First-principles data

Within PBEsol, HfCoPd$_{2}$ (P4/mmm, No. 123) is found to have a volume of 14.5 Å³ per atom.
Within r2SCAN, HfSnSe3 (Pnma) is found to have a volume of 28.1 Å³ per atom.
Ho$_{4}$Ga$_{2}$AlSi$_{2}$ (C2/m, No. 12) was studied in r2SCAN, where its volume equals 21.3 Å³ per atom.
AuTaO4 (P21/c) was studied in r2SCAN, where its volume equals 11.7 Å³ per atom.
Within r2SCAN+U, MnPd2F6 (P42/mnm) is found to have a volume of 13.7 Å³ per atom.
CdTe$_{2}$ (Pa-3, No. 205) was studied in r2SCAN+rVV10, where its volume equals 30.8 Å³ per atom.
Within r2SCAN, KClF6 (R-3) is found to have a volume of 14.1 Å³ per atom.
NaInI$_{4}$ (P2$_{1}$2$_{1}$2$_{1}$, No. 19) was studied in r2SCAN+rVV10, where its volume equals 40.3 Å³ per atom. When NaInI4 (P21/c) is measured, the volume is 42.34 Å³/atom (diffraction).